{"formula": "pyrite-type PtSb2", "sg": "Pa-3", "xc": "vdW-DF2", "formation energy [eV per atom]": -0.3, "observed": "formation enthalpy -161 kJ/mol, or -0.556 eV per atom (at 298 K, by direct synthesis calorimetry)"}